Computed values

Calculations on rhombohedral Hf$_{3}$ZrCN$_{3}$ in R3m, no. 160 (ε_[0001] = +1%, uniaxial) with DFT (r2SCAN) yield a density of states within about 0.2 eV of the Fermi level of 0.279 states/eV per atom.

With PBE+U, we obtain for monoclinic Sr$_{6}$FeIr$_{2}$O$_{12}$ in C2/m, no. 12 an energy of formation of -2.5 eV per atom.

Calculations on A15 Nb3Pt in Pm-3n (-1.5% biaxial strain in the (111) plane) with DFT (PBEsol) yield a density of states within about 0.2 eV of the Fermi level of 1.174 states/eV per atom, an energy relative to the unstrained cell of 6.877 meV/atom and a mean in-plane stress, positive in tension of -4.400 GPa.

With DFT (PBEsol), we obtain for orthorhombic TiSi$_{2}$O$_{6}$ in C222, no. 21 (ε$_{biax}$ = +0.75% in the (001) plane) an energy relative to the unstrained cell of 0.488 meV/atom and a mean in-plane stress, positive in tension of 0.804 GPa.

Calculations on hexagonal Ti$_{2}$GaB in P6$_{3}$/mmc, no. 194 (at the lattice parameters of Ti$_{2}$GaC) with DFT (PBE) yield a density of states within about 0.2 eV of the Fermi level of 0.665 states/eV per atom.

With PET-OMat-S (machine-learned potential), we obtain for Pt4Au3 in R3m an elastic constant C44 of 19.24 GPa.

With DFT (PBE), we obtain for La4VAl15 in R-3m a net moment of 0.1 μB per atom.

Calculations on Sr2HfZrO6 in Amm2 with SevenNet-0 (machine-learned potential) (remark: without LO-TO splitting) yield a top optical phonon of 764 cm⁻¹.

With DFT (PBE), we obtain for orthorhombic TaSbO$_{5}$ in Cmcm, no. 63 a lattice constant a of 7.527 Å, a lattice constant b of 9.312 Å, a lattice constant c of 7.515 Å, a density of 4.826 g/cm³, a mean distance to the nearest neighbour of 1.909 Å and a shortest distance from Sb to its first shell of neighbours of 1.898 Å.

Calculations on B4 magnesium oxide (ε_[11$\bar{2}$0] = +1.6%, uniaxial) with GW (G0W0 from PBE) yield a calculated smallest direct gap of 5.500 eV. As measured, unstrained MgO (Fm-3m) has a band gap of 7.7 eV (approximate).

Calculations on CdZnSeTe in R3m (+1.2% biaxial strain in the (10-10) plane) with MACE-MPA-0 (machine-learned potential) yield a volume of 30 Å³ per atom.

With DFT (LDA), we obtain for trigonal In$_{6}$N$_{5}$P in P3m1, no. 156 a density of states within about 0.4 eV of the Fermi level of 0.068 states/eV per atom.

Calculations on Ga3Al4PAs6 in Cm (+2% biaxial strain in the (100) plane, other dimensions held) with WC yield a calculated smallest direct gap of 0.746 eV.

Calculations on orthorhombic In$_{2}$B$_{3}$N$_{4}$P in Imm2, no. 44 with PET-OMat-S+D3(BJ) (machine-learned potential) yield a lowest optical phonon at the zone centre (negative if imaginary) of 58.84 cm⁻¹.

With DFT (PBE), we obtain for hcp Au in P63/mmc a volume of 18 Å³ per atom. When Au (P63/mmc) is measured, the volume is 17.77 Å³/atom (diffraction).

With DFT (PBE), we obtain for Na3VP2 in Ibam a net moment of 0.0 μB per atom.

Calculations on orthorhombic Bi$_{2}$Se$_{2}$ICl in Pmn2$_{1}$, no. 31 with DFT (LDA) yield a hole mass (harmonic mean over directions) of 0.759 m_e.

With DFT (PBE), we obtain for HfZrNbN3 in P-3m1 (-1.5% biaxial strain in the (0001) plane) a density of states within about 0.4 eV of the Fermi level of 0.326 states/eV per atom.

With PW91, we obtain for rhombohedral ordered Ga$_{1.5}$In$_{0.5}$O$_{3}$ in R3, no. 146 a hole mass (harmonic mean over directions) of 1.549 m_e.

With PET-OMAD-S (machine-learned potential), we obtain for tetragonal Tl5AlBi6 in I4/mmm, tetragonal (remark: without LO-TO splitting) a top optical phonon of 113 cm⁻¹.

Calculations on rhombohedral Sr$_{2}$BiTaO$_{6}$ in R$\bar{3}$, no. 148 with DFT (r2SCAN) yield an energy of formation of -2.8 eV per atom.

With DFT (PBEsol), we obtain for a 2D sheet of lead selenite (PbSeO$_{3}$) (biaxial strain ε$_{∥}$ = +0.75%) a mean electron mass of 1.06 electron masses.

Calculations on orthorhombic MnFeNi$_{2}$ in Pmmm, no. 47 with DFT (r2SCAN) yield a density of states within about 0.4 eV of the Fermi level of 0.563 states/eV per atom and a largest spin moment on one atom of 3.350 μB.

Calculations on cubic Co$_{3}$Fe in Pm$\bar{3}$m, no. 221 with DFT (LDA) yield a density of states within about 0.2 eV of the Fermi level of 1.645 states/eV per atom, a spin polarisation near the Fermi level of -2.63 % and a largest spin moment on one atom of 2.113 μB.